Computed values

At the HSE12s level, Cu2SiS3 [Imm2] shows a theoretical E_g (direct) of 1.267 eV. When Cu2SiS3 (Cc) is measured, the band gap is 2.56 eV (powder). According to PBEsol, SrZnWO5 [C2/c] (remark: without LO-TO splitting) has a highest Γ-point phonon frequency of 911 1/cm.